Computed values

Calculations on the (110) surface of zinc-blende InP in F-43m (10.5 Å film) with revTPSS yield an ionization potential (IP) of 5.2 eV. In experiments on the (110) surface of InP (F-43m), the ionisation energy is 5.77 eV (single crystal, (110) face, 1x1 surface). Calculations on Nb substituting for Ti in HfTiS4 in P-3m1 (1 in 4) with DFT-PBEsol (remark: doubtful: it includes the strain energy of another functional's geometry) yield a substitution energy E_sub of 0.9 eV. Calculations on the point defect In_{Zn} (site 4 of 5) in ordered ZnS0.8Se0.2 in R3m (1 of 20 replaced) with DFT-PBEsol (remark: doubtful: the moment doesn't fit the electron count, so bands are partly filled on this k-mesh) yield a total spin magnetic moment of the cell of 0.556 μB and a maximum atom-resolved spin moment of 0.119 μB. Calculations on BAl5N6 in P1 with PBE0 yield a computed VBM–CBM gap of 5.6 eV. Calculations on the neutral point defect C_{i} in SnSi5C6 in P3m1 (vs. pure elements, 36 atoms/cell) with DFT-PBE yield a formation enthalpy of 5.2 eV. With PBEsol+U, we obtain for tetragonal SrTiO3 in I4/mcm an atomic volume of 12 Å³ per atom. In experiments on it, the volume is 11.84 Å³/atom (diffraction). Calculations on K8SnSi3O12 in Pm with DFT (LDA) yield a heat of formation of -2.4 eV/atom. Calculations on the (100) surface of AgAuTe in Cmcm (4.4 Å film) with PBEsol+D3(BJ) yield an ionization potential (IP) of 5.2 eV.